Simulation summary

When the neutral point defect Zn(Ca) in Ca2Ga3Ir4Zn [P-4m2, No. 115] (30-atom cell, from the pure elements) is calculated with PET-OMat-S (machine-learned potential), the E_f is 2.6 eV. We ran TASK on Ag4B4SSe6Te [P1, No. 1] (remark: doubtful) and found that its mh* (harmonic average over directions) is 0.434 m_0. We ran PBEsol+D3(BJ)+U on HgTm [Pm-3m, No. 221] and found that its net spin moment is 0.7 μB/atom. When a sheet of Hf5SSe8Te [Cm] (1 layer) is calculated with rVV10, the IP is 5.6 eV. When AsLu6S4 [Cmcm, No. 63] is calculated with r2SCAN+rVV10, the atomic volume is 20 Å³/atom. When TaCrGaC [P-6m2] is calculated with DFT (r2SCAN), the a-axis lattice constant is 3.024 angstrom and the c is 13.14 angstrom. When Co5Pt6Cu [Cmmm] is calculated with DFT (r2SCAN), the density of states N(E) averaged over approximately EF ± 0.4 eV is 0.762 states/eV per atom, the spin polarisation in the vicinity of the Fermi level is -58.58 % and the largest atomic spin magnetic moment is 2.229 Bohr magnetons. We ran BEEF-vdW on the point defect Cd(Al) in AlO4V [F-43m, No. 216] (1 in 8) and found that its theoretical max. energy gap near EF is 3.386 eV and its theoretical energy of the lowest unoccupied state relative to the highest occupied state is 0.000 eV. When the point defect P(B) in B2Nb3Ru5 [P4/mbm, No. 127] (1 in 8) is calculated with optPBE-vdW, the density of states N(E) averaged over approximately EF ± 0.4 eV is 0.477 states/eV per atom. We ran DFT-PBEsol on the point defect Zn(Be) (11-fold site) in BBe4 [P4/nmm, No. 129] (2.5% Zn) and found that its density of states N(E) averaged over approximately EF ± 0.4 eV is 0.088 states/eV per atom. When the point defect Co(V) in L12 Rh3V (1 in 8) is calculated with DFT-PBEsol, the density of states N(E) averaged over approximately EF ± 0.4 eV is 0.851 states/eV per atom, the spin polarisation in the vicinity of the Fermi level is -4.74 %, the M_tot per cell is 3.663 Bohr magnetons and the largest atomic spin magnetic moment is 2.053 Bohr magnetons. When the neutral point defect Sn(Cu) in Ag2CuSnTe4 [I-42m, No. 121] (32-atom cell) is calculated with DFT-PBEsol, the density of states N(E) averaged over approximately EF ± 0.4 eV is 0.312 states/eV per atom. We ran hybrid DFT (HSE06) on B2V3 [P4/mbm, No. 127] and found that its density of states N(E) averaged over approximately EF ± 0.4 eV is 0.260 states/eV per atom. When the (110) surface of SiSn [P4322] (8.5 Å film, hydrogen-capped) is calculated with DFT (r2SCAN), the theoretical band gap is 1.1 eV. We ran r2SCAN+rVV10 on the point defect Au(Pt) in CoO2Pt [R-3m, No. 166] (1 in 7) (remark: doubtful: the average over energy may be far from the value at the Fermi level itself, and can even change the other way) and found that its density of states N(E) averaged over approximately EF ± 0.4 eV is 0.194 states/eV per atom. We ran DFT-PBEsol on CrHfIrTi [I4/mmm, No. 139] and found that its atomic volume is 15 Å³/atom. We ran hybrid DFT (HSE06) on the neutral point defect V(As) (site 1 of 4) in As4BGa3 [P1, No. 1] (32-atom cell, from the pure elements) (remark: doubtful: it includes the strain energy of another functional's geometry) and found that its E_f is 3.2 eV. We ran DFT (r2SCAN) on PdTiZr [I4mm, No. 107] and found that its density of states N(E) averaged over approximately EF ± 0.2 eV is 0.765 states/eV per atom and its average band velocity magnitude at EF is 3.469 10⁵ m/s. We ran r2SCAN+D3(BJ)-ATM on the point defect P(S) (site 2 of 2) in AsGaS2Y4 [P2/m, No. 10] (1 in 8) and found that its substitutional energy is 1.2 eV. We ran rev-vdW-DF2 on beta-GaS [P63/mmc] and found that its atomic volume is 22 Å³/atom. Experimentally, it has a volume of 21.57 Å³/atom (diffraction). We ran DFT (r2SCAN) on Zn substituting for Cu in RbK3Cu2As2 [Pm] (1 in 8) and found that its a-axis lattice constant is 6.114 angstrom, its b-axis length is 5.864 angstrom, its c is 6.678 angstrom, its average distance from the dopant site to its 2 nearest neighbors is 2.393 angstrom and its relative change in mean atomic volume is 0.579 %. We ran DFT-PBEsol on the point defect Au(Ni) in rock-salt NiO (6.25% Au) (remark: not the ground state; doubtful: the moment doesn't fit the electron count, so bands are partly filled on this k-mesh) and found that its density of states N(E) averaged over approximately EF ± 0.4 eV is 0.774 states/eV per atom, its spin polarisation in the vicinity of the Fermi level is -20.40 %, its M_tot per cell is 19.37 Bohr magnetons and its largest atomic spin magnetic moment is 1.256 Bohr magnetons. We ran DFT-PBEsol on the (100) surface of KLi2F3 [I4/mmm] (7.5 Å film) and found that its IP is 7.1 eV. When CVZr2(10-10) surface [P63/mmc, No. 194] (11.1 Å film) is calculated with DFT-PBEsol (remark: doubtful), the theoretical band gap is 0.0 eV.